Computed values

Cu2Zr7O16 (#70); r2SCAN; formation energy per atom -3.17 eV/atom
CaPdZnSi2 (I-4m2), (103) surface; r2SCAN; surface energy per unit area 1.18 J/m^2
LaPt3Be2 (#191); r2SCAN; formation energy per atom -1.02 eV/atom
FeSi6P4 (P1); r2SCAN; net spin moment 0.00 μB/atom
LaI2Br (#63); r2SCAN+rVV10; modulus of rigidity 7 GPa; Young's modulus 17 GPa
Ca2Bi2O7(001) surface (#62); r2SCAN (remark: may be polar); surface energy per unit area 1.06 J/m^2
LiRhGeO4 (#91); HSE06; theoretical smallest direct band-gap energy Eg,dir 4.18 eV; D_calc 5.70 g cm⁻³; formation energy with respect to competing phases -87 meV atom⁻¹ [experimental value: LiRhGeO4 (spinel): density 5.55 g/cm³ (X-ray density)]
LiRhSeS (#160), H_{i}; the study of a defect (r2SCAN, against HSE06's band edges); formation energy of the defect with the Fermi level at mid-gap, under growth conditions that favour it 1.30 eV
CaMg2F6 (P-31m); r2SCAN; modulus of rigidity 40 GPa; Young's modulus 103 GPa
Na2MoO4 (#62); HSE06; theoretical smallest direct band-gap energy Eg,dir 6.01 eV; theoretical band-gap energy (incl. SOC) 5.97 eV [experimental value: Na2MoO4 (Fd-3m): optical gap 4.57 eV (absorption edge from [F(R)hv]^2 plot, UV-Vis diffuse reflectance)]
AlSbSiO6(100) surface (#102); r2SCAN; surface energy per unit area 1.46 J/m^2
In8CAs7S31F(11-1) surface (#1); r2SCAN+rVV10; surface energy per unit area 0.42 J/m^2
rhombohedral CsGeBr3 (R3m); HSE06+D3; net spin moment 0.00 μB/atom
PaAlC2 (#156), V_{Al}^{0}, Al-rich growth conditions; r2SCAN; E_form 3.33 eV
RbHf7Zr2N10 (R-3m); r2SCAN; net spin moment 0.00 μB/atom
orthorhombic LaFeO3 (#62); r2SCAN; modulus of rigidity 81 GPa; Young's modulus 211 GPa [experimental value: Young's modulus 213 GPa (ceramic)]
ZrS (#12), He_{i}; r2SCAN; E_bind (single He interstitial) -0.63 eV; ΔV on adding one He atom 4.5 Å³; Δμ_tot of the cell upon incorporation of a single He atom 0.00 μB
ZrTaCo4 (#216); r2SCAN; largest atomic magnetic moment 1.44 μB; volume magnetization μ0M 0.72 T; magnitude of the spin polarization at the Fermi level 45 %; E(lowest non-FM order) − E(FM) 28 meV per magnetic atom
Rh7Au5Be10 (#166); r2SCAN; volume 11.9 Å^3/atom
TaIrGe (F-43m); HSE06; theoretical energy band gap 1.62 eV [experimental value: band gap 1.64 eV (cubic half-Heusler (LiAlSi-type), ceramic, 300 K, UV-vis diffuse reflectance)]
NaBa8Cu3(AsO4)7(SO4) (P1); r2SCAN+U; frequency of the softest optical mode at the Brillouin-zone center 29 cm^-1
GaSi18As6 (#162); r2SCAN; modulus of rigidity 28 GPa; Young's modulus 70 GPa
Pd2AuAs6 (#29); r2SCAN; net spin moment 0.00 μB/atom
monoclinic Ag3VO4; HSE06; formation energy per atom -1.16 eV/atom
LiGaWTeO8 (#3); r2SCAN; formation energy per atom -1.88 eV/atom
La5Sn3 (#193); r2SCAN; net spin moment 0.36 μB/atom
FeCo2Si3(100) surface (#19); r2SCAN; work function Φ 4.68 eV
Hf4Ta4C7 (R3m), no spin; r2SCAN; D_calc 13.55 g cm⁻³; E_coh 8.26 eV/atom; N(EF) 0.234 per eV per atom
Mn2O3 (R-3); r2SCAN; modulus of rigidity 73 GPa; Young's modulus 194 GPa
ordered NaMgGa0.25Al0.75H6 (#163); r2SCAN; volume 10.9 Å^3/atom
Mo19Si5B16 (#115); r2SCAN; D_calc 8.13 g cm⁻³; formation energy with respect to competing phases 35 meV atom⁻¹; E_coh 6.21 eV/atom; N(EF) 0.32 per eV per atom
V3Pd (P4/nmm); r2SCAN; formation energy per atom -0.16 eV/atom